RbLiSO4 (lithium rubidium sulfate) (space group P21/c, no. 14) by r2SCAN meta-GGA (remark: without LO-TO splitting) => highest optical phonon frequency at Γ 1193 cm⁻¹
V(CO3)2 (space group P21/c) by r²SCAN+U (remark: without LO-TO splitting) => highest optical phonon frequency at Γ 1584 cm⁻¹
aragonite-type strontium carbonate by r2SCAN meta-GGA (remark: without LO-TO splitting) => highest optical phonon frequency at Γ 1558 cm⁻¹ [lab value: highest zone-centre phonon 1546 cm⁻¹ (298 K, Raman spectroscopy)]
KN5 (potassium pentazolate) (space group Pnma, no. 62) by r2SCAN meta-GGA (remark: without LO-TO splitting) => highest optical phonon frequency at Γ 1259 cm⁻¹
Cs6AlSb3 (space group P21/m, no. 11) by r²SCAN+rVV10 (remark: without LO-TO splitting) => highest optical phonon frequency at Γ 319 cm⁻¹
MnMo2O8 (space group P-1, no. 2) by r²SCAN+U+rVV10 (remark: without LO-TO splitting) => highest optical phonon frequency at Γ 1043 cm⁻¹
NiCo2F6 (space group P42/mnm, no. 136) by r²SCAN+U (remark: without LO-TO splitting) => highest optical phonon frequency at Γ 523 cm⁻¹
CaS2O7 (calcium pyrosulfate) (space group P-1, no. 2) by r2SCAN meta-GGA (remark: without LO-TO splitting) => highest optical phonon frequency at Γ 1352 cm⁻¹
Mg4AgZn (space group I422, no. 97) by r2SCAN meta-GGA (remark: without LO-TO splitting) => highest optical phonon frequency at Γ 247 cm⁻¹
BaB4O7 (barium tetraborate) (space group Pmn21, no. 31) by r2SCAN meta-GGA (remark: without LO-TO splitting) => highest optical phonon frequency at Γ 1344 cm⁻¹
LiCrGe2O6 (space group C2/c, no. 15) by r²SCAN+U (remark: has imaginary modes; without LO-TO splitting) => highest optical phonon frequency at Γ 927 cm⁻¹
Sr3LaMn2Ti2O12 (space group R-3m, no. 166) by r²SCAN+U (remark: has imaginary modes; without LO-TO splitting) => highest optical phonon frequency at Γ 833 cm⁻¹
La2Pt2O5 (space group P42/m, no. 84) by r2SCAN meta-GGA (remark: without LO-TO splitting) => highest optical phonon frequency at Γ 593 cm⁻¹
NbVO4 (space group I41md) by r²SCAN+U (remark: has imaginary modes; without LO-TO splitting) => highest optical phonon frequency at Γ 818 cm⁻¹
cubic perovskite lithium barium hydride by r2SCAN meta-GGA (remark: without LO-TO splitting) => highest optical phonon frequency at Γ 930 cm⁻¹
BiGeF7 (space group P21, no. 4) by r2SCAN meta-GGA (remark: without LO-TO splitting) => highest optical phonon frequency at Γ 655 cm⁻¹
Cu2MgRh4S8 (space group R-3m, no. 166) by r2SCAN meta-GGA (remark: without LO-TO splitting) => highest optical phonon frequency at Γ 398 cm⁻¹
AgInAl4Te8 (space group C2, no. 5) by r²SCAN+rVV10 (remark: without LO-TO splitting) => highest optical phonon frequency at Γ 345 cm⁻¹
Tl2CrO4 (space group C2/m) by r2SCAN meta-GGA (remark: without LO-TO splitting) => highest optical phonon frequency at Γ 920 cm⁻¹
Ba2Ag(BO3)2 (space group C2/m, no. 12) by r2SCAN meta-GGA (remark: without LO-TO splitting) => highest optical phonon frequency at Γ 1316 cm⁻¹
TbScGe (space group I4/mmm, no. 139) by r2SCAN meta-GGA (remark: without LO-TO splitting) => highest optical phonon frequency at Γ 256 cm⁻¹
CrI2 (chromium(II) iodide) (space group C2/m, no. 12) by r²SCAN+U+rVV10 (remark: without LO-TO splitting) => highest optical phonon frequency at Γ 234 cm⁻¹
La2PdPtO6 (space group C2/m, no. 12) by r2SCAN meta-GGA (remark: has imaginary modes; without LO-TO splitting) => highest optical phonon frequency at Γ 653 cm⁻¹
SrSi(PO4)2 (space group C2/m, no. 12) by r2SCAN meta-GGA (remark: without LO-TO splitting) => highest optical phonon frequency at Γ 1226 cm⁻¹